Computed values

Within PBEsol, the strontium scandium niobium oxide SrSc2NbO6 (R32, #155) (P = 1.5 GPa) is found to have an a-axis length of 5.614 angstrom, a length of lattice vector c of 13.58 angstrom, a density of 4.924 g/cc, an average nearest-neighbor distance ⟨dNN⟩ of 1.999 angstrom, a shortest Sc–neighbor distance in the first coordination shell of 1.983 angstrom and a longest Sc bond length in the first coordination shell of 2.209 angstrom.

In2AlN3 (P-3m1) was studied in PBE, where its calculated minimum direct band gap equals 0.935 eV.

InAlNAs (R3m, #160) was studied in PBEsol, where its E_form equals -0.26 eV per atom.

ZrWGe (Ima2) was studied in RPBE, where its E_form equals -0.13 eV per atom.

Within PBE+D3(BJ), a two-dimensional crystal of ordered Ge0.5Sn0.5I2 (biaxial strain ε∥ = -1.5%) (remark: doubtful) is found to have a reciprocal of the direction-averaged inverse hole effective mass of 1.280 mₑ.

Within mBJ, the mercury zinc selenide HgZn5Se6 (Pm, #6) ((001) plane strained biaxially by +2%, remaining dimensions unchanged) is found to have an electron band mass of 0.18 mₑ.

Within r2SCAN, rock-salt potassium bromide (Fm-3m, #225) (P = 2 GPa) is found to have an electron band mass of 0.37 mₑ. When KBr (Fm-3m) at ambient pressure is measured, the electron mass is 0.7 m_e (polaron mass, cyclotron resonance).

the rubidium gold selenide Rb5AuSe3 (P-62m, #189) (fixed Rb5AgSe3 cell) was studied in r2SCAN+D3(BJ), where its electron band mass equals 0.30 mₑ.

Within GFN1-xTB (tight binding), 2H-tungsten(IV) selenide is found to have a volume of 18.9 Å³/atom. In the lab, WSe2 (P63/mmc) shows a volume of 20.15 Å³/atom (diffraction).

Within PBE+U, the rubidium nickel molybdenum oxide RbNiMo2O8 (P-3m1, #164) is found to have a net magnetization of 0.08 μB per atom.

Within PBE, the sodium niobium sulfide NaNbS2 (P63/mmc, #194) (+3% (11-20) biaxial strain) is found to have a calculated energy band gap of 0.52 eV.

cadmium(II) oxide (CdO) (Fm-3m, #225) (+1.6% uniaxial strain parallel to [110]) was studied in r2SCAN0, where its calculated minimum direct band gap equals 2.877 eV. Experiment gives unstrained CdO (Fm-3m) a smallest direct gap of 2.3 eV (approximate).

Within PBEsol, Zn2SSe (P3m1) (+1.2% biaxial strain in the (0001) plane) is found to have a static relative permittivity of 9.9.

Ga2PBr (P-6m2) was studied in rev-vdW-DF2, where its E_form equals -0.28 eV per atom.

Within PW91, intermetallic NaSn2 (I4/mmm, #139) is found to have a lowest optical-branch frequency at the BZ center (negative for an imaginary mode) of 98.69 cm⁻¹.

Cu3AsS4 (P-43m, #215) (fixed Cu3TaS4 cell) was studied in r2SCAN, where its average nearest-neighbor distance ⟨dNN⟩ equals 2.267 angstrom and its mean As-site bond distance (CN = 4) equals 2.228 angstrom.

Within PBEsol, VCoNiSi6 (I4mm) is found to have an E_form of -0.42 eV per atom.

r-boron nitride (R3m, #160) was studied in rVV10, where its E_form equals -1.32 eV per atom. When it is measured, the formation enthalpy is -247.6 kJ/mol (r-BN (rhombohedral), 298 K, derived from measured w-BN to r-BN transformation enthalpy, transformation enthalpy calorimetry).

the niobium iron phosphide NbFeP (F-43m, #216) was studied in PET-OMat-S (machine-learned potential), where its compression modulus equals 194 GPa.

Within HSE06, the hafnium zirconium titanium oxide HfZrTi2O8 (Cm, #8) (remark: doubtful: the cell may not be fully relaxed) is found to have a calculated minimum direct band gap of 3.911 eV.

Within LDA, Al4PAs2Sb (R3m, #160) (+1% uniaxial strain parallel to [0001]) is found to have a calculated energy band gap of 0.34 eV.

A two-dimensional crystal of BiSbSe3 (biaxial strain ε∥ = +4%) was studied in HSE06 (remark: doubtful), where its ionization energy equals 6.20 eV.

Within PBE, the tantalum rhenium lead silicide TaRePb2Si2 (C2/m, #12) is found to have a calculated energy band gap of 0.00 eV.

Within PBE, intermetallic Fe2Co2PtNi (P4/mmm, #123) is found to have an a-axis length of 2.883 angstrom, a length of lattice vector c of 8.799 angstrom, a density of 10.98 g/cc and an average nearest-neighbor distance ⟨dNN⟩ of 2.457 angstrom.

Within GW (G0W0@PBE), Ga2AlPAs2 (I-4m2) is found to have a calculated minimum direct band gap of 1.902 eV.

Within r2SCAN, 27R-carborundum (+2% (0001) biaxial strain) is found to have an a-axis length of 3.139 angstrom, a length of lattice vector c of 67.76 angstrom, a density of 3.110 g/cc, an average nearest-neighbor distance ⟨dNN⟩ of 1.894 angstrom, a shortest C–neighbor distance in the first coordination shell of 1.891 angstrom and a longest C bond length in the first coordination shell of 1.915 angstrom. Experiment gives unstrained SiC (27R, R3m) a = 3.08, c = 68 Å and a density of 3.21 g/cm³.

Within MACE-MPA-0 (machine-learned potential), ordered Sn0.1Si0.4Ge0.5 (Imm2, #44) is found to have a compression modulus of 68 GPa.

ordered Sn0.25Si0.25Ge0.5 (P-4m2, #115) (+2% (001) biaxial strain) was studied in PBE, where its (001) out-of-plane strain equals -1.594 %.

MnP-type IrSi (Pnma) was studied in PBE, where its lowest optical-branch frequency at the BZ center (negative for an imaginary mode) equals 81.51 cm⁻¹.

A sheet of MoWS4 (+3% uniaxial strain in its plane, at right angles to a shortest lattice vector) was studied in Stillinger-Weber (force field), where its E(ε) − E(0) equals 8.391 meV/atom and its uniaxial stress (tension positive) equals 3.131 N/m.

Within PBE, ZnZr2NiIn (Cmmm) is found to have a longest Zr bond length in the first coordination shell of 2.850 angstrom.

GaAl5PAs5 (P3m1, #156) (-1.5% (0001) biaxial strain) was studied in SevenNet-l3i5 (machine-learned potential), where its E(ε) − E(0) equals 2.250 meV/atom and its half-trace of the in-plane stress tensor (compression negative) equals -1.342 GPa.